DFT results

Crystal, Space group, Method, Volume [Å³ per atom], observed
FeIr5In4, P4/mmm, r2SCAN meta-GGA, 16.1, -
TlAuHfTe3, P21/m, r2SCAN+rVV10, 29.1, -
Ba2Bi4CdLi3, P-4m2, r2SCAN+rVV10, 28.5, -
Ni4RuSc5, P4/mmm, r2SCAN meta-GGA, 15.8, -
Au4Ba3Bi4, Immm, r2SCAN+rVV10, 31.1, -
C9H4S4, C2/c, r2SCAN+rVV10, 13.3, -
V5Cr, Cmmm, r2SCAN meta-GGA, 13.0, -
Pt4RuSc5, P4/mmm, r2SCAN meta-GGA, 17.4, -
Pt2SbS4, I41/a, r2SCAN meta-GGA, 19.2, -
B3HfNb, Cmcm, r2SCAN meta-GGA, 10.5, -
Rb3MnSc3S8, R-3m, r2SCAN+rVV10, 24.5, -
Ru5GaGe4, P4/mmm, r2SCAN meta-GGA, 13.6, -
AcCl6InRb2, P2_1/c, r2SCAN+rVV10, 34.7, -
RbUBS4, P21/m, r2SCAN meta-GGA, 23.5, -
AcO9V3, C222_1, r2SCAN meta-GGA, 17.1, -
AlGaGe, F-43m, r2SCAN meta-GGA, 19.8, -
TlZr, P4/mmm, r2SCAN meta-GGA, 22.5, -
IrP2Zr6, P-62m, r2SCAN meta-GGA, 19.3, -
S2W, P-6m2, r2SCAN+rVV10, 19.8, S2W (R3m): volume 17.74 Å³/atom (diffraction)
Ra2IBrF2, P4mm, r2SCAN+rVV10, 29.0, -
CCrMgSc2, P4/mmm, r2SCAN meta-GGA, 17.2, -
BrFPu, P4/nmm, r2SCAN+U, 21.7, -
HfRuZn4, F-43m, r2SCAN meta-GGA, 14.2, -
SbPOF8, P21/c, r2SCAN+rVV10, 14.1, -
Hf4RhCu3, Pmmm, r2SCAN meta-GGA, 16.8, -
Ce2Na3Se6Zr, C2/m, r2SCAN+rVV10, 25.8, -
BaNbO8V2, C2/m, r2SCAN+U, 16.1, -
MgRh5Y4, P4/mmm, r2SCAN meta-GGA, 18.9, -
CaMg5Ag6, Immm, r2SCAN meta-GGA, 19.2, -
C2H10Cl4N2Zn, P2_12_12_1, r2SCAN+rVV10, 12.1, "volume 12.64 Å³/atom (298 K, diffraction)"
AsSZr, Immm, r2SCAN meta-GGA, 19.4, -
Sc4S, R-3m, r2SCAN meta-GGA, 22.8, -